crystal	space group	system	experiment	theory	remark	bulk modulus [GPa]
LiYCu₄	F4̄3m, cubic	-	-	LDA	-	118
TiSn2SSe5	P3m1	-	-	PET-OMat-S+D3(BJ) (machine-learned potential)	-	35
LaIn₃	Pm3̄m, cubic	-	-	PBE	-	47
aluminum phosphide (AlP)	F4̄3m, cubic	at the lattice parameters of AlAs	unstrained AlP (F-43m): bulk modulus 95 GPa	optB88-vdW	-	47
Cd₂Au	I4/mcm, tetragonal	-	-	MACE-MPA-0 (machine-learned potential)	doubtful: the cell is unstable against strain in DFT	61
zinc-blende mercury sulfide	-	-	HgS (cinnabar, P3121): bulk modulus 19.4 GPa (diamond-anvil powder XRD)	r2SCAN	-	58
Nb₈C₅	R3̄m, rhombohedral	-	-	SevenNet-l3i5 (machine-learned potential)	-	188
Fe3IrPt3Ni5	Pmmm	-	-	MACE-MPA-0 (machine-learned potential)	-	221
Al₂NP	P4̄m2, tetragonal	-	-	PET-OMAD-S (machine-learned potential)	-	123
L10 PdNi	P4/mmm	-	-	r2SCAN	-	198
fcc palladium	-	-	bulk modulus 180.8 GPa (300 K)	EAM (force field)	-	195
GaBP₂	P3m1, trigonal	-	-	PET-MAD-S 1.6 (machine-learned potential)	-	112
Pt	Fm-3m	-	bulk modulus 277 GPa (equation of state from compression to 100 GPa)	PBEsol	-	291
CoNi₂Pd	P3m1, trigonal	-	-	MACE-MPA-0 (machine-learned potential)	-	194
Al₃PAs₂	P3m1, trigonal	-	-	PET-MAD-S 1.6 (machine-learned potential)	-	71
SnSi₅	P3m1, trigonal	at the lattice parameters of GeSi₅	-	PET-OMat-S (machine-learned potential)	-	102
InGaSeTe	R3m, rhombohedral	-	-	PBE+D3(BJ)	-	27
LiAlPtSn	F4̄3m, cubic	at the lattice parameters of LiMgPtSn	-	PBEsol	-	93
Mg₂ZnCl₆	C2/m, monoclinic	-	-	PET-OMAD-S+D3(BJ) (machine-learned potential)	-	26
ScTaSiGe	Pmc21	-	-	SevenNet-l3i5 (machine-learned potential)	-	149
CdZn₃SeTe₃	P4/mmm, tetragonal	-	-	PET-OMat-S (machine-learned potential)	-	53
MnFeNi₆	Fm3̄m, cubic	-	-	MEAM (force field)	-	178
LiCuSb	P6₃mc, hexagonal	-	-	PET-OMAD-S (machine-learned potential)	-	66
CaCu₂GeSe₄	I4̄, tetragonal	-	-	MACE-MPA-0 (machine-learned potential)	-	48